β-Nb2N: calculated and measured properties

Formation energy: calculated: DFT-PBEsol -1.074 eV/atom; DFT-PBE -0.99 eV/atom; N12 -0.948 eV/atom; OFR2 -1.066 eV/atom; r2SCAN+rVV10 -1.103 eV/atom; LAK -1.023 eV/atom; DFT (LDA) -1.239 eV/atom; the RPA on formation and cohesion (on PBEsol's orbitals) -0.97 eV/atom; MACE-MPA-0 (machine-learned potential) -0.874 eV/atom; DFT-HSE06 -1.061 eV/atom; the RPA on formation and cohesion (on r2SCAN's orbitals) -0.98 eV/atom; SCAN+rVV10 -1.109 eV/atom; DFT-r2SCAN -1.053 eV/atom; PET-MAD-S 1.6 (machine-learned potential) -1.045 eV/atom | expt.: -255.6 kJ/mol, or -0.8832 eV/atom (formation enthalpy, 298.15 K, combustion bomb calorimetry)
Lattice constant c: calculated: DFT-r2SCAN 4.982 Å; DFT-PBE 4.994 Å; DFT (LDA) 4.92 Å; DFT-PBEsol 4.948 Å | expt.: 4.987 Å; 4.988 Å (β)
Lattice constant a: calculated: DFT-r2SCAN 5.299 Å; DFT-PBE 5.309 Å; DFT (LDA) 5.233 Å; DFT-PBEsol 5.26 Å | expt.: 5.267 Å